Calculated properties

When Sn$_{9}$Si (No. 160) is calculated with HSE06, the volume is 33.5 Å³ per atom.
We ran r2SCAN on Cs$_{3}$TeO$_{4}$F (No. 215) (+1.5% equibiaxial strain in (111)) and found that its volume is 26.7 Å³ per atom.
When half-Heusler ZrPdGe (F-43m) is calculated with r2SCAN, the volume is 19.2 Å³ per atom.
When TlLaSTe (No. 160) is calculated with PBEsol, the volume is 31.9 Å³ per atom.
We ran r2SCAN+rVV10 on K$_{4}$SnGeSe$_{2}$Te$_{2}$ (No. 6) and found that its volume is 36.7 Å³ per atom.
When ZnIn$_{4}$P$_{4}$Se (No. 160) is calculated with HSE06, the volume is 25.3 Å³ per atom.
We ran HSE06 on Cs2ZnSiTe4 (I-42m) and found that its volume is 37.9 Å³ per atom.
We ran r2SCAN on MnCoAl (No. 129) and found that its volume is 11.4 Å³ per atom.
When ScMo5 (C2/m) (-1.5% biaxial strain in the (001) plane) is calculated with r2SCAN, the volume is 15.9 Å³ per atom.
We ran AM05 on GaAsSSe$_{3}$ (No. 1) and found that its volume is 27.1 Å³ per atom.
We ran HSE06 on CdHgZn$_{2}$Te$_{3}$Se (No. 8) and found that its volume is 30.6 Å³ per atom.
When TiS (No. 109) is calculated with r2SCAN, the volume is 14.8 Å³ per atom. Experiment gives TiS (R-3m) a volume of 14.86 Å³/atom (diffraction).